How well do first-principles methods describe Nb4O5 (P42/nmc)?

Lattice constant a. Calculations give 6.661 Å with r2SCAN. Measurements give 6.651 Å (diffraction).

Volume. Calculations give 12.28 Å³/atom with PET-OMat-S (machine-learned potential), 11.86 Å³/atom with r2SCAN, 12.13 Å³/atom with BEEF-vdW, 11.65 Å³/atom with PBEsol, 11.78 Å³/atom with r2SCAN+rVV10 and 11.87 Å³/atom with PET-MAD-S 1.6 (machine-learned potential). Experiment gives 11.83 Å³/atom (diffraction).

Lattice constant c. Calculations give 4.81 Å with r2SCAN. Measurements give 4.814 Å (diffraction).